Within PET-MAD-S 1.6 (machine-learned potential), a neutral S vacancy in LaYS2 [R-3m] (28-atom cell, from the pure elements) is found to have a formation energy of 4.81 eV. Within SOGGA, Pd2CuSn [P4/mmm, tetragonal] is found to have a density of states within about 0.4 eV of the Fermi level of 0.481 states/eV per atom. A (11-20) slab of Ca2Au2AsSb [P3m1, trigonal] (9.0 Å slab) was studied in hybrid DFT (HSE06), where its ionization energy equals 4.57 eV. CaTiO3 [R-3, rhombohedral] was studied in hybrid DFT (HSE06), where its volume equals 12.1 Å³ per atom. In experiments on CaTiO3 (Pnma), the volume is 11.18 Å³/atom (diffraction). Within vdW-DF-C09, a neutral Rh-on-Sb antisite in RhGaSb [F-43m, cubic] (vs. pure elements, 24 atoms/cell) (remark: doubtful: it includes the strain energy of another functional's geometry) is found to have a formation energy of 1.05 eV. Within DFT-PBEsol, Mn3Fe2Co2 [R3m] is found to have a volume of 10.1 Å³ per atom. A (1 0 0) slab of ordered Zr0.5Ti0.5Si2 [Pmma, orthorhombic] (5.4 Å slab) was studied in hybrid DFT (HSE06) (remark: doubtful), where its density of states within about 0.2 eV of the Fermi level equals 0.397 states/eV per atom. Sc substituting for Zn in ilmenite-type ZnGeO3 (1 in every 8 substituted) was studied in hybrid DFT (HSE06), where its computed widest gap near the Fermi level equals 4.089 eV and its computed gap between filled and empty levels equals 0.000 eV. A neutral Rb interstitial in RbCaCl3 [R3c] (30-atom cell, from the pure elements) was studied in hybrid DFT (HSE06) (remark: doubtful: it includes the strain energy of another functional's geometry), where its formation energy equals 2.49 eV. Within DFT-PBEsol, a neutral Zr-on-Ni antisite (5-fold site) in Zr2PtNi3Si4 [P-4m2, tetragonal] (vs. pure elements, 40 atoms/cell) is found to have a formation energy of 4.79 eV. Sn substituting for As (site 3 of 3) in Y2CoNi3As4 [C222, orthorhombic] (1 in every 12 substituted) was studied in hybrid DFT (HSE06), where its density of states within about 0.4 eV of the Fermi level equals 0.270 states/eV per atom, its spin polarisation near the Fermi level equals 1.51 %, its net spin moment of the cell equals 4.201 μB and its largest spin moment on one atom equals 1.801 μB. Within DFT-PBEsol, TaNb2Co9 [R-3m] is found to have an elastic constant C33 of 501.2 GPa, an elastic constant C44 of 123.5 GPa, a Poisson's ratio (Hill average) of 0.280, a longitudinal speed of sound in a polycrystal of 6.487 km/s, a transverse speed of sound in a polycrystal of 3.587 km/s and an elastic Debye temperature of 526.6 K. Within r2SCAN+rVV10, V4MoWNi2 [Cmmm, orthorhombic] is found to have a density of states within about 0.4 eV of the Fermi level of 1.146 states/eV per atom and an energy of mixing from V2MoNi and V2WNi in the P4/mmm structure of 0.402 meV/atom. Within DFT (r2SCAN), a neutral missing La atom (site 1 of 2) in SrLa2ZrO6 [R3, rhombohedral] (vs. pure elements, 70 atoms/cell) is found to have a formation energy of 12.30 eV. Within DFT (r2SCAN), Br substituting for Te (site 1 of 2) in Y8SbTe4Se3 [R-3m, rhombohedral] (1 in every 8 substituted) (remark: doubtful) is found to have a lattice constant c of 21.09 Å. Within DFT-PBEsol, Y2ScGaC2O2 [P2/m, monoclinic] is found to have an electron effective mass of 0.33 electron masses.